Simulation summary

We ran PBEsol on NbVN2 (P-6m2) and found that its DOS near E_F (about ±0.2 eV) is 0.169 states/eV per atom, its average Fermi velocity is 2.475 10⁵ m/s, its VRH shear modulus G is 236.6 GPa, its VRH-averaged elastic modulus E is 576.4 GPa, its elastic constant C11 is 604.2 GPa and its elastic constant C12 is 207.5 GPa.
We ran GW (G0W0@PBE) on rock-salt PbTe (Fm-3m) and found that its calculated E_g (direct) is 1.059 eV. In the lab, it shows a smallest direct gap of 0.32 eV (rocksalt, 300 K, direct).
We ran PBEsol on CaZnO2 (I41/amd) and found that its lowest ω_opt(Γ) (< 0 if imaginary) is -124.8 cm⁻¹.
When Al3PAs2 (P3m1) is calculated with r2SCAN, the calculated E_g (direct) is 2.707 eV.
When cubic ZnTe (+3% uniaxial deformation along [111]) is calculated with vdW-DF-C09, the electron effective mass m* is 0.08 mₑ. Measurements on unstrained ZnTe (F-43m) find an electron mass of 0.12 m_e (average weighted mass).
We ran GW (G0W0@PBE) on BN (P-6m2) (-3% equibiaxial strain in (0001)) and found that its calculated E_g (direct) is 6.440 eV. Experiment gives BN (hexagonal (h-BN), P63/mmc) a smallest direct gap of 6.4 eV (film, 300 K, photocurrent spectroscopy).
We ran PBEsol on anti-CdI2-type Ag2O and found that its ρ is 9.373 g/cm3, its nearest-neighbor distance averaged over all atoms is 2.296 Å, its a is 3.085 Å, its unit-cell edge length c is 4.980 Å and its average nearest-neighbor distance at the 6-coordinate O site is 2.296 Å. Measurements on Ag2O (P-3m1) find a = 3.072, c = 4.941 Å (CdI2 type (C6), high-pressure phase). Measurements on Ag2O (cubic, Pn-3m) find a density of 7.22 g/cm³ (298 K).
When hcp Y (P63/mmc) is calculated with PET-OMat-S (machine-learned potential), the elastic constant C44 is 18.02 GPa, the Poisson's ratio (Voigt–Reuss–Hill average) is 0.275, the longitudinal sound velocity v_l (polycrystalline) is 3.636 km s⁻¹, the polycrystalline transverse sound velocity is 2.026 km s⁻¹ and the θ_D from the mean sound velocity is 209.7 K. Experiment gives it a C44 of 24.31 GPa (hcp, single crystal, 300 K, adiabatic), a Poisson's ratio of 0.243 (298 K), a longitudinal speed of sound of 4280 m/s (α), a transverse speed of sound of 2420 m/s (α) and a Debye temperature of 248 K (calorimetric).
When GaAl2P2As (I-4m2) is calculated with HSE06@PBE, the calculated E_g (direct) is 2.474 eV.
We ran PBEsol on face-centered cubic Au (under 1.5 GPa) and found that its B_0 is 185 GPa. Experiment gives Au (fcc, Fm-3m) at ambient pressure a bulk modulus of 167 GPa (ultrasonic).
When wurtzite CdTe is calculated with LDA, the calculated E_g (direct) is 0.619 eV. In the lab, CdTe (P63mc) shows a band gap of 1.47 eV (film, UV-Vis absorption).
We ran PBE on VNbCN (R3m) and found that its DOS near E_F (about ±0.2 eV) is 0.438 states/eV per atom and its average Fermi velocity is 4.498 10⁵ m/s.